Computed values

When V6PdGe (Pm-3) is calculated with r²SCAN, the maximum magnetic moment on an individual atom is 0.86 Bohr magnetons, the magnetisation μ_0M is 0.00 T, the magnitude of the spin polarization at the Fermi level is 0.00 % and the energetic preference for ferromagnetism over the lowest-lying alternative ordering is -6 meV per magnetic atom.

In experiments on BaTa2V2O11 (R-3m), the band gap is 2.36 eV (powder, UV-vis diffuse reflectance). When BaTa2V2O11 (R-3m) is calculated with HSE06, the calculated VBM–CBM gap is 4.1 eV.

When Co4Be3B (P4/mmm) is calculated with PBEsol (remark: the magnetic order is undecided), the maximum magnetic moment on an individual atom is 0.32 Bohr magnetons, the magnetisation μ_0M is 0.12 T, the magnitude of the spin polarization at the Fermi level is 43 % and the energetic preference for ferromagnetism over the lowest-lying alternative ordering is 1 meV per magnetic atom.

When α-PbBiVO5 is calculated with perturbation theory (r2SCAN), the optical dielectric constant (AMSET input) is 5.1.

We ran r2SCAN, with independent particles on TbPd2Cu3 (P6/mmm) and found that its film k at 365 nm is 2.66 and its n_film(365 nm) is 1.71.

When Ca3Ga2Sn2 (Immm) is calculated with r²SCAN, the total magnetic moment per atom is 0.0 μB/atom.

When GaAlAsP (R3m) is calculated with r²SCAN, the E is 125 GPa.

We ran r2SCAN0 on YPtF7 (P21/c) and found that its total magnetic moment per atom is 0.0 μB/atom.